TlSe-type InGaTe2 [I4/mcm], at 1 GPa by r2SCAN (remark: without LO-TO splitting) -> highest Γ-point phonon frequency 228 cm-1
triclinic H<sub>2</sub>InBr<sub>5</sub> [P1, No. 1] by PET-OMat-S+D3(BJ) (machine-learned potential) (remark: without LO-TO splitting) -> highest Γ-point phonon frequency 2235 cm-1
cubic CrRh<sub>3</sub> [Pm-3m, No. 221] by PBEsol (remark: without LO-TO splitting) -> highest Γ-point phonon frequency 235 cm-1
tetragonal WZrTa<sub>2</sub>Ge<sub>2</sub> [I4mm, No. 107] by r2SCAN (remark: without LO-TO splitting) -> highest Γ-point phonon frequency 280 cm-1
fergusonite YTaO<sub>4</sub> [C2/c, No. 15], +1% axial strain in the [100] direction by PBEsol (remark: without LO-TO splitting) -> highest Γ-point phonon frequency 801 cm-1 [experiment: unstrained YTaO4 (C2/c): highest zone-centre phonon 825 cm⁻¹ (powder, Raman at room temperature)]
monoclinic KRbLaSbSe<sub>4</sub> [P2/m, No. 10] by PET-OMat-S (machine-learned potential) (remark: without LO-TO splitting) -> highest Γ-point phonon frequency 169 cm-1
rhombohedral AlB<sub>4</sub>N<sub>3</sub>P<sub>2</sub> [R3m, No. 160], (0001)-plane biaxial strain: -3% by r2SCAN (remark: without LO-TO splitting) -> highest Γ-point phonon frequency 1106 cm-1
NaGaAs [C2/m], +1.12% shear strain between [001] and [010] by PET-MAD-S 1.6 (machine-learned potential) (remark: without LO-TO splitting) -> highest Γ-point phonon frequency 261 cm-1
trigonal YSc<sub>2</sub>Al<sub>3</sub>N<sub>6</sub> [P3m1, No. 156] by r2SCAN (remark: without LO-TO splitting) -> highest Γ-point phonon frequency 745 cm-1
TaNbCu3Al3 [P4mm] by PBEsol (remark: without LO-TO splitting) -> highest Γ-point phonon frequency 347 cm-1
tetragonal Al<sub>4</sub>NPAs<sub>2</sub> [P-42m, No. 111] by PET-MAD-S 1.6 (machine-learned potential) (remark: without LO-TO splitting) -> highest Γ-point phonon frequency 507 cm-1
orthorhombic CoAsS [Pmn2<sub>1</sub>, No. 31], [010], [001] shear strain component = +3.6% by PBEsol (remark: without LO-TO splitting) -> highest Γ-point phonon frequency 413 cm-1